[r2SCAN] orthorhombic silver aluminum oxide: mean atomic volume = 12.7 Å3/atom; vs expt.: volume 12.73 Å³/atom (diffraction)
[LDA] NiAs-type barium monoxide (space group P6₃/mmc), -1% isotropic strain within the (101̄0) plane: mean atomic volume = 19.3 Å3/atom
[LDA] NaCl-type indium monoselenide: electronic DOS in a window of about ±0.2 eV centered on the Fermi energy = 0.470 states/eV per atom, average Fermi velocity = 9.005 10⁵ m/s
[PBEsol] β-magnesium molybdate, +3% [100] uniaxial strain: E_strain = 3.597 meV atom⁻¹, longitudinal stress in uniaxial tension (+) or compression (−) = 3.042 GPa
[PBEsol] AgTlVF6 (space group F-43m), -4.5% biaxial strain in the (111) plane, other dimensions held (remark: doubtful: the average over energy may be far from the value at the Fermi level itself, and can even change the other way): electronic DOS in a window of about ±0.2 eV centered on the Fermi energy = 0.904 states/eV per atom
[SG4] Hg₃Cd₂Te₅ (space group R3̄m) (remark: doubtful: the k-mesh, or the interpolation on it, may be too coarse): electronic DOS in a window of about ±0.2 eV centered on the Fermi energy = 0.499 states/eV per atom
[PBEsol] PbNbNO₂ (space group P4/mmm), at 3 gigapascals: computed bandgap = 0.00 eV
[r2SCAN] VNi₅ (space group C2/m): mean distance d_avg of the 12 nearest atoms from the V site = 2.473 Å